Hf3Ti2Se9Te (P3m1, No. 156), -3% uniaxial strain parallel to [11-20] by rev-vdW-DF2 → mean atomic volume 24 Å³/atom
Nb6Pd7 (R-3m, No. 166) by PBEsol → mean atomic volume 16 Å³/atom
CuFePb (P4/nmm, No. 129) by r2SCAN → mean atomic volume 17 Å³/atom
NbMoW5 (Cm, No. 8) by MACE-MPA-0 (machine-learned potential) → mean atomic volume 16 Å³/atom
CaPb3Ge2O8 (C2), -0.5% uniaxial strain along [010] by r2SCAN → mean atomic volume 15 Å³/atom
TaW4Cr4 (I4/mmm, No. 139), biaxial ε_∥ = -2%, (001) plane by r2SCAN → mean atomic volume 14 Å³/atom
Nb2Re2S5Te3 (P3m1, No. 156), biaxial ε_∥ = -2%, (0001) plane by BEEF-vdW → mean atomic volume 21 Å³/atom
MgLuNi2P2 (P-3m1, No. 164) by OFR2 → mean atomic volume 15 Å³/atom
MgSc2CSn (P4/mmm, No. 123) by PBEsol → mean atomic volume 18 Å³/atom
Ga5Al3Se5S3 (P3m1, No. 156) by HSE06+D3 → mean atomic volume 24 Å³/atom
W5TaNi2 (P-4m2) by r2SCAN → mean atomic volume 15 Å³/atom
C28H22O2S4 (P2_1/c, No. 14), at 0.5 GPa by r²SCAN+rVV10 → mean atomic volume 10 Å³/atom; vs lab value: C28H22O2S4 (P21/c) at ambient pressure: volume = 10.96 Å³/atom (173 K, diffraction)
BaNiPdP4 (I-4m2), -0.5% uniaxial strain along [100] by HSEsol → mean atomic volume 18 Å³/atom
NiPt3Te4 (Fmmm, No. 69), biaxial ε_∥ = +2%, (001) plane by MACE-MPA-0 (machine-learned potential) → mean atomic volume 27 Å³/atom
MnZnF4 (P21212) by PET-OMat-S (machine-learned potential) → mean atomic volume 13 Å³/atom
FeRhNi4 (Amm2) by r2SCAN → mean atomic volume 11 Å³/atom
chalcopyrite CuBSe2, biaxial ε_∥ = -4.5%, (001) plane by r2SCAN → mean atomic volume 16 Å³/atom
NbRu2Zn (Fm-3m, No. 225) by PBEsol → mean atomic volume 14 Å³/atom
Ti2FePt (P4/mmm, No. 123) by LDA → mean atomic volume 13 Å³/atom
Lu5Ru4In (P4/mmm, No. 123) by r2SCAN → mean atomic volume 20 Å³/atom
TiCr2VC2 (P6_3/mmc, No. 194) by PET-OMat-S (machine-learned potential) → mean atomic volume 11 Å³/atom
BaYNaTe3 (Cmcm, No. 63) by BLYP → mean atomic volume 37 Å³/atom
Ti3Al (P63/mmc), -0.5% biaxial strain in the (11-20) plane by N12 → mean atomic volume 16 Å³/atom; vs lab value: unstrained Ti3Al (P63/mmc): volume = 16.72 Å³/atom (300 K, diffraction)
Sc2SeO5 (Aem2, No. 39) by MACE-MPA-0+D3(BJ) (machine-learned potential) → mean atomic volume 13 Å³/atom
Ca2Nb2O7 (P21) by PBEsol → mean atomic volume 13 Å³/atom; vs lab value: volume = 12.75 Å³/atom (diffraction)
MgZn2Cl6 (C2/m, No. 12) by rVV10 → mean atomic volume 22 Å³/atom
Y2ScInP4 (I-4m2, No. 119) by PBEsol → mean atomic volume 21 Å³/atom
PbGe7SeTe7 (Cm), -3% uniaxial strain along [100] by SevenNet-0 (machine-learned potential) → mean atomic volume 29 Å³/atom
FeCo3Ni (P21/m) by r2SCAN → mean atomic volume 11 Å³/atom
Sn3Ge3Se5Te (P4mm, No. 99), biaxial ε_∥ = -1.6%, (001) plane by PET-OMat-S (machine-learned potential) → mean atomic volume 26 Å³/atom
TaNb3Ni8Cu4 (Fmm2, No. 42), at 5 GPa by PET-OMat-S (machine-learned potential) → mean atomic volume 12 Å³/atom
BaSr2Hg4 (Immm, No. 71), biaxial ε_∥ = -1.5%, (001) plane by PET-OMat-S (machine-learned potential) → mean atomic volume 34 Å³/atom